[r²SCAN] intermetallic Ti3Be5 [P4/mmm]: formation energy per atom = -0.1 eV/atom
[PBEsol] vanadium diantimonide (VSb2) [I4/mcm]: crystallographic density D_x = 8.36 g/cm^3, D(E_F) = 0.89 per eV per atom
[r2SCAN+rVV10] rubidium tetrafluoroborate (RbBF4) [Pnma]: net magnetization = 0.0 μB per atom
[r²SCAN] Be2PF [R-3m]: formation energy per atom = -1.4 eV/atom
[r²SCAN] TlBiF6 (thallium bismuth fluoride) [R-3]: crystallographic density D_x = 6.61 g/cm^3, atomisation energy per atom = 3.30 eV/atom
[HSE06] kesterite copper zinc silicon sulfide [I-4]: V/N = 18 Å3/atom [experimental value: Cu2ZnSiS4 (Pmn21): volume = 18.26 Å³/atom (296 K, diffraction)]
[r²SCAN] CsFeZnP2 (cesium iron zinc phosphide) [I-4m2]: net magnetization = 0.0 μB per atom
[PBE] LiRh [P-6m2]: rigidity modulus = 48 GPa, Young modulus = 125 GPa
[HSEsol] NbTeCl [Pnma]: theoretical bandgap energy = 0.0 eV
[HSE06] Li4TiO4 [Cmcm]: formation energy per atom = -2.5 eV/atom
[r²SCAN] Hf2NiIrH2 [P-1]: net magnetization = 0.0 μB per atom
[HSE06] ZnPtO3 (zinc platinum oxide) [R-3]: theoretical bandgap energy = 3.3 eV
[HSE06] Cs2TlAsI6 [Fm-3m]: theoretical bandgap energy = 1.0 eV
[r2SCAN+rVV10] SbBO3 [R3m]: V/N = 13 Å3/atom
[r²SCAN] Sr2AgAuP2 (strontium silver gold phosphide) [Pmma]: formation energy per atom = -1.0 eV/atom
[r²SCAN] KCu4S3 (potassium copper sulfide) [P6_3/mmc]: net magnetization = 0.0 μB per atom
[r²SCAN] intermetallic YCuZn [Pnma]: crystallographic density D_x = 6.50 g/cm^3, atomisation energy per atom = 3.51 eV/atom, D(E_F) = 0.63 per eV per atom
[a test of r2SCAN+U's magnetic order (no splitting calculated)] VTcO4 (vanadium technetium oxide) [I4_1md]: average altermagnetic spin splitting (HSE06) = 0.000 eV
[r²SCAN] Li2SrCaH6 [R32]: clamped-ion permittivity ε_∞ computed with the r2SCAN functional = 4.41
[r2SCAN+D4] Te7SCl2 [P1]: V/N = 36 Å3/atom
[vdW-DF-cx] rhombohedral cesium germanium bromide: crystallographic density D_x = 4.33 g/cm^3
[r2SCAN+rVV10] K2GaF5 (potassium gallium fluoride) [I4mm]: net magnetization = 0.0 μB per atom
[HSE06] KAu(CN)2 [R-3]: theoretical bandgap energy = 3.6 eV
[r2SCAN+U] Na2FeF4 [Pbam] (remark: the magnetic order is undecided): largest atom-resolved magnetic moment = 3.44 Bohr magnetons, saturation magnetisation μ_0M_s = 0.54 T, lowest energy among non-FM spin configurations, referenced to FM = 0.0 meV per magnetic atom
[r2SCAN+rVV10] BGGSe (BaGa2GeSe6) [P1], non-spin-polarized: formation energy per atom = -1.0 eV/atom
[r2SCAN+rVV10] Tl2MgHfS4 (thallium magnesium hafnium sulfide) [C2/c]: net magnetization = 0.0 μB per atom
[r2SCAN+rVV10] NaMn2AlO6 (sodium manganese aluminum oxide) [C2/m]: Debye sound velocity = 3.28 km s⁻¹, highest acoustic velocity v_max over all propagation directions = 9.48 km s⁻¹, minimum sound velocity over all directions = 1.93 km s⁻¹, longitudinal acoustic impedance of the polycrystalline aggregate = 26.0 MRayl, Cahill's glass limit of the phonon thermal conductivity at 300 K = 1.31 W/(m K)
[r²SCAN] VNiB (vanadium nickel boride) [P-62m]: rigidity modulus = 161 GPa, Young modulus = 404 GPa
[r²SCAN] Na2CuF4 (sodium copper fluoride) [P2_1/c]: V/N = 12 Å3/atom [experimental value: volume = 12.26 Å³/atom (diffraction)]
[r²SCAN] NaCd2Sb5O14 [C2]: formation energy per atom = -1.5 eV/atom
[r2SCAN+rVV10] CoMnS2 [P3m1]: largest atom-resolved magnetic moment = 4.02 Bohr magnetons, saturation magnetisation μ_0M_s = 0.00 T, lowest energy among non-FM spin configurations, referenced to FM = -217 meV per magnetic atom
[r²SCAN] intermetallic V2RuRh [Pmmm]: formation energy per atom = -0.4 eV/atom